{"compound": "GaNbCS", "space_group": "R3m", "method": "PET-OMat-S (machine-learned potential)", "volume [Å³ per atom]": 14.1}
{"compound": "InGaSb2", "space_group": "Ima2", "method": "DFT (LDA)", "energy relative to the P-4m2 order [meV/atom]": 3.238}
{"compound": "ordered In0.25Ga0.75Se0.5S0.5", "space_group": "P3m1", "system": "[11-20] axis strained uniaxially by +2%", "method": "optB88-vdW", "electron effective mass [electron masses]": 0.12}
{"compound": "Y2MnFeO6", "space_group": "P4/mmm", "system": "at the lattice parameters of La2MnFeO6", "method": "DFT-PBE", "mean distance to the nearest neighbour [Å]": 2.090, "mean distance from the Y site to its 12 nearest neighbours [Å]": 2.745}
{"compound": "ordered In0.75Ga0.25Se0.75S0.25", "space_group": "P3m1", "system": "(0001) in-plane biaxial strain of +2.4%", "method": "PBE+D3(BJ)", "strain normal to the (0001) plane [%]": -1.510}
{"compound": "InBN2", "space_group": "R3m", "method": "DFT-r2SCAN", "formation energy [eV per atom]": 0.06}
{"compound": "AgAsS2", "space_group": "R-3m", "method": "MACE-MPA-0 (machine-learned potential)", "lowest optical phonon at the zone centre (negative if imaginary) [cm⁻¹]": -68.82}
{"compound": "wurtzite ZnTe", "space_group": "P63mc", "method": "Stillinger-Weber (force field)", "shear modulus (Hill average) [GPa]": 20.11, "Young's modulus (Hill average) [GPa]": 53.36, "elastic constant C11 [GPa]": 79.41, "elastic constant C12 [GPa]": 38.49, "elastic constant C13 [GPa]": 35.94, "elastic constant C33 [GPa]": 81.82, "observed": "ZnTe (F-43m): shear modulus 23.4 GPa, Young's modulus 61 GPa (literature aggregate value)"}